DFT results

PBEsol predicts that tetragonal Y2CH2 [I-4m2, no. 119] has an atomic volume of 21 Å³/atom.

RPBE predicts that orthorhombic TiTaS4 [Cmmm, no. 65] has an average DOS within approximately ±0.2 eV of the Fermi level of 0.485 states/eV per atom.

PET-OMat-S (machine-learned potential) gives a two-dimensional crystal of TbLaTe6 (in-plane εxx = εyy = +1.6%) a strain energy Es of 6.404 meV/atom and a mean in-plane 2D stress (positive = tensile) of 2.580 N/m.

WC predicts that vaesite (NiS2) has a calculated energy band gap of 0.0 eV. In experiments on it, the band gap is 0.3 eV (vaesite, 300 K, approximate value).

MACE-MPA-0 (machine-learned potential) predicts that Cr3Si-type V3Ni has an E_form of -0.1 eV per atom.

RPBE predicts that tetragonal LaNi2B2C [I4/mmm, no. 139] (remark: doubtful: it includes the strain energy of another functional's geometry) has an E_form of -0.4 eV per atom.

PET-OMat-S (machine-learned potential) predicts that trigonal CrVP2 [P-3m1, no. 164] (remark: without LO-TO splitting) has an ω_max(Γ) of 425 1/cm.

PBE predicts that α-CdSO4 (-1.5% axial strain in the [001] direction) has an atomic volume of 13 Å³/atom. Experimentally, unstrained CdSO4 (Pmn21) has a volume of 12.12 Å³/atom (diffraction).

PBE+D3(BJ) gives trigonal WSSe [P-3m1, no. 164] (shear strain of +3% between the [1-100] and [11-20] directions) a ⟨dNN⟩ of 2.442 Å, a shortest W–neighbor distance in the first coordination shell of 2.402 Å and a maximum first-shell W–neighbour separation r_max of 2.542 Å.

r2SCAN+rVV10 predicts that Ga2AlPSb2 [P3m1] has an average DOS within approximately ±0.2 eV of the Fermi level of 0.029 states/eV per atom.

SCAN predicts that orthorhombic PtAgCuAl [Pmmm, no. 47] (-1% (001) biaxial strain) has an average DOS within approximately ±0.2 eV of the Fermi level of 0.333 states/eV per atom and an average Fermi velocity of 7.736 10⁵ m/s.

r2SCAN gives rhombohedral ZrTi2Hf2N5 [R3m, no. 160] an average DOS within approximately ±0.2 eV of the Fermi level of 0.343 states/eV per atom.

PBE predicts that Zn4P2S [P4/mmm] has an E_form of 0.0 eV per atom.

PBEsol gives Y3GaP4 [Pm-3m] (remark: doubtful) an average DOS within approximately ±0.2 eV of the Fermi level of 0.298 states/eV per atom.

MACE-MPA-0 (machine-learned potential) predicts that hexagonal ScN [P6_3/mmc, no. 194] (starting from the P63/mmc structure) has a B0 of 181 GPa. When ScN (Fm-3m) is measured, the bulk modulus is 221 GPa (powder, synchrotron XRD in a diamond anvil cell to 53.9 GPa).

PBE+D3(BJ) gives 3C-SiC [F-43m] (-1.5% uniaxial strain along [001], other dimensions held) (remark: doubtful: the result may have an error that comes from the set-up or the analysis) a CBM effective mass of 0.30 m₀. When unstrained SiC (zincblende, F-43m) is measured, the electron mass is 0.31 m_e.